Calculated properties

| compound | symmetry | system | method | result | measured |
|---|---|---|---|---|---|
| Cs4Cd6S9 | P1 | - | r2SCANh | volume per atom 29.9 Å3/atom | - |
| HgTe2 | P3_221, no. 154 | - | r2SCAN+rVV10 | magnetization M 0.00 μB per atom | - |
| Sr2Cu2MgZrSe6 | P2_1/c, no. 14 | - | r2SCAN | calculated density 5.42 g cm⁻³; energy relative to competing phases -1 meV per atom; E_coh 4.31 eV atom⁻¹ | - |
| La4Y26HgN30 | P4/mmm, no. 123 | - | r2SCAN | Wulff-shape surface energy Σγ_hkl A_hkl/ΣA_hkl 0.27 J/m^2; percentage of total facet area from the dominant form in the equilibrium morphology 80 %; flatness of the minimum-surface-energy crystal shape 8.02; crystal elongation from the Wulff construction 1; Wulff shape sphericity Ψ 0.48; formation energy E_f of 5 nm NPs -1.768 eV atom⁻¹ | - |
| SnCl4·3H2O | P21/c | - | r2SCAN+rVV10 | position of the hole polaron level relative to the valence band edge 2.57 eV; self-trapped hole (STH) binding energy 0.99 eV | - |
| Tl(IO3)(SeO4) | P1, no. 1 | - | r2SCAN+rVV10 | volume per atom 14.2 Å3/atom | - |
| UCo2B2 | I4/mmm, no. 139 | - | r2SCAN | magnetization M 0.00 μB per atom | - |
| ilmenite-type NiMnO3 | R-3, no. 148 | - | r2SCAN+U | largest atom-resolved magnetic moment 2.57 μ_B; volume magnetization μ0M 0.25 T; lowest energy among non-FM spin configurations, referenced to FM -62 meV per magnetic atom | ordered moment 2.2 μB (for Mn, neutron diffraction), saturation magnetisation 0.126 T (ilmenite, 298 K) |
| Pt2Hf7N6 | R-3m, no. 166 | (11-20) surface, slab: large | r2SCAN | E_ads(F) from r2SCAN -3.42 eV | - |
| Ag12Cd5HfSn5TcTe12Se12 | C2 | - | r2SCAN+rVV10 | volume per atom 30.1 Å3/atom | - |
| YPd6Sn | Fm-3m, no. 225 | - | r2SCAN | bulk modulus 152 GPa | - |
| Ga2HfSe4 | R3m | - | HSE06 | calculated lowest direct bandgap 2.05 eV; calculated band gap including spin-orbit coupling 1.07 eV | - |
| Lu5Pd2Cu2 | I4/mmm, no. 139 | (109) surface | r2SCAN | surface energy per unit area 1.21 J/m^2 | - |
| AgCuMgSiTe3Se | P1, no. 1 | - | HSE06 with spin-orbit coupling where it matters, averaged at 300 K, over all directions | ⟨mh*⟩ (HSE06) 0.47 m0 | - |
| tetragonal Ru2Ge3 | - | - | r2SCAN | magnetization M 0.00 μB per atom | - |
| SrLa2Al3O9 | P-3m1, no. 164 | neutral O vacancy defect (Vac_O), in the oxygen-rich limit | r2SCAN | defect formation enthalpy ΔHf 0.26 eV | - |
| lizardite-1T (Mg3Si2O5(OH)4) | - | - | a hybrid's calculation of manganese's light (HSE06 ΔSCF on r2SCAN+U's structure, scaled to measurement) | Mn²⁺ photoluminescence (PL) energy 1.54 eV | - |
| PrCuS2 | P21/c | - | r2SCAN | enthalpy of formation -1.60 eV atom⁻¹ | - |
| ScFe6Sn5Ge | P-6m2, no. 187 | - | r2SCAN | volume per atom 16.5 Å3/atom | - |
| Cs2TcO3F3 | P63mc | - | r2SCAN+rVV10 | calculated lowest direct bandgap 3.48 eV | - |
| Pd3Cu2 | R-3m, no. 166 | - | r2SCAN | magnetization M 0.00 μB per atom | - |
| Pt2Te3S | P-3m1 | - | r2SCAN+rVV10 | volume per atom 23.3 Å3/atom | - |
| CsPb26Se26F | Fm-3m, no. 225 | - | HSEsol | calculated energy gap 0.84 eV | - |
| copper(I) antimonide | P6_3/mmc, no. 194 | - | r2SCAN+rVV10 | volume per atom 14.3 Å3/atom | - |
| zirconium(II) chloride | P6_3/mmc, no. 194 | - | r2SCAN+D4 | sliding energy barrier 0.81 meV Å⁻²; sliding barrier ΔE_slide (larger value if there are two inequivalent gaps) 0.81 meV Å⁻² | - |
| TbNiIrAs2 | P4/nmm, no. 129 | (112) surface | RPBE | RPBE ΔE_ads(*O) 0.40 eV; energy of adsorption of CO (GGA-RPBE) -1.39 eV; energy of adsorption of O minus that of CO using the Hammer–Hansen–Nørskov revised PBE (RPBE) functional 1.79 eV | - |
| CoZr2SnTe2 | P-4m2, no. 115 | - | r2SCAN | enthalpy of formation -0.56 eV atom⁻¹ | - |
| NaGdZn6Ni12O32 | P1, no. 1 | - | r2SCAN+U | calculated density 5.72 g cm⁻³; energy relative to competing phases 96 meV per atom | - |
| Ca2V3O8 | C2/m | - | HSE06 | calculated energy gap 2.47 eV | - |
| PbZrO4 | P2/c, no. 13 | Cu interstitial defect (Cu_i) | r2SCAN | Cu binding energy (one added atom) -1.13 eV; change in cell volume induced by one extra copper atom 23.6 Å^3; change in total cell magnetisation on addition of one copper atom 1 μ_B | - |
| Al15Sn8O28(PO4) | P1, no. 1 | (010) surface | r2SCAN | surface energy per unit area 0.70 J/m^2 | - |
| MgZr3Sn3O13 | P6_3, no. 173 | - | HSE06 | enthalpy of formation -2.58 eV atom⁻¹ | - |